With r²SCAN, we obtain for KPbIrH6 (space group P3m1) a hole mass (harmonic mean over directions) of 2.156 m_e. With r²SCAN, we obtain for Mo3TiC2Ge2 (space group P3m1) an energy of formation of -0.3 eV per atom. Calculations on Sr2CaPbTe4 (space group P2/m) with PET-OMat-S (machine-learned potential) yield a lowest optical phonon at the zone centre (negative if imaginary) of 38.72 cm⁻¹. With r²SCAN, we obtain for Rb4Au4Se2TeS (space group Imm2) (at 4 GPa) a longest distance from Te to its first shell of neighbours of 2.572 Å and a change in volume of -16.07 %. Calculations on Ta2AsPO10 (space group P-4m2) with PBEsol yield a static permittivity of 16. Calculations on InGaSTe (space group Pm) (-2% biaxial strain in the (001) plane) with PBEsol yield a lattice constant a of 4.705 Å, a lattice constant b of 3.972 Å, a lattice constant c of 10.71 Å, a density of 5.713 g/cm³, a mean distance to the nearest neighbour of 2.537 Å and a shortest distance from S to its first shell of neighbours of 2.339 Å. When unstrained CdGeP2 (I-42d) is measured, the volume is 22.15 Å³/atom (diffraction). Calculations on chalcopyrite CdGeP2 (-1% biaxial strain in the (001) plane) with PET-OMat-S (machine-learned potential) yield a volume of 23 Å³ per atom. With r2SCAN+D3(BJ)-ATM, we obtain for half-Heusler TiPtGe (space group F-43m) a calculated band gap of 1.1 eV.